formula & symmetry & system & method & remark & volume [Å³ per atom] & expt. \\
\hline
AuTi$_4$C$_2$As & P$\bar{6}$m2 & +3% uniaxial strain along [11-20] & PBEsol & - & 13.3 & - \\
AlInS$_2$ & Cm & - & r²SCAN & - & 24.8 & - \\
C$_4$H$_{20}$B$_4$Cl$_2$N$_2$O$_6$ & P$\bar{1}$ & at 2 GPa & HSE06+D3 & - & 8.4 & - \\
HfCuIr2Co2Al2 & P-4m2 & +1.5% biaxial strain in the (001) plane & PET-OMAD-S (machine-learned potential) & - & 13.4 & - \\
WTi$_2$C$_2$ & P4/mbm & - & PET-MAD-S 1.6 (machine-learned potential) & - & 10.6 & - \\
BaSrTi$_2$O$_6$ (BST50) & P4mm & +0.8% biaxial strain in the (001) plane & rigid-ion Morse (force field) & doubtful & 12.5 & - \\
Sn2ZrS4Te2 & P-3m1 & - & r²SCAN+rVV10 & - & 26.0 & - \\
RhFeBaO$_6$ & P312 & - & MACE-MPA-0 (machine-learned potential) & - & 15.3 & - \\
RuBa$_3$O$_6$ & C2/m & - & MACE-MPA-0 (machine-learned potential) & - & 17.4 & - \\
PbGe$_{14}$Si & P3m1 & at 2 GPa & MACE-MPA-0 (machine-learned potential) & - & 23.6 & - \\
Li3UO4 & P2/c & - & PBEsol & - & 10.8 & - \\
ScAl6GaN8 & P3m1 & - & PBEsol & - & 11.0 & - \\
CrCl3 & Pm-3m & - & PBEsol & - & 18.8 & CrCl3 (P3212): volume 22.60 Å³/atom (diffraction) \\
AlGa$_6$P$_6$As & R3m & at 2 GPa & PET-MAD-S 1.6 (machine-learned potential) & - & 20.1 & - \\
YCsS$_2$ & P6$_3$/mmc & - & r²SCAN & - & 29.1 & - \\
InPd$_2$Pt & P4/mmm & - & PBEsol & - & 15.7 & - \\
Au2HfS2Se & C2/m & - & PBEsol & - & 24.5 & - \\
4H-zinc sulfide & - & - & Stillinger-Weber (force field) & - & 19.7 & volume 19.81 Å³/atom (4-layer polytype, diffraction) \\
CoMo$_2$ & I4/mcm & -0.75% uniaxial strain along [110] & SevenNet-0 (machine-learned potential) & - & 14.2 & - \\
TlPS$_3$ & Immm & - & r²SCAN & - & 25.5 & volume 24.65 Å³/atom (diffraction) \\
Al$_4$Cu$_3$La$_2$Mg & P$\bar{4}$m2 & -1.2% biaxial strain in the (100) plane & PET-OMat-S (machine-learned potential) & - & 19.7 & - \\
Co$_6$VGe & P4/mmm & -0.5% biaxial strain in the (001) plane & PET-OMat-S (machine-learned potential) & - & 11.2 & - \\
AlWGe & I4mm & - & r²SCAN & - & 15.0 & - \\
Zn$_2$CdPbSe$_4$ & P3m1 & - & HSE06 & - & 28.1 & - \\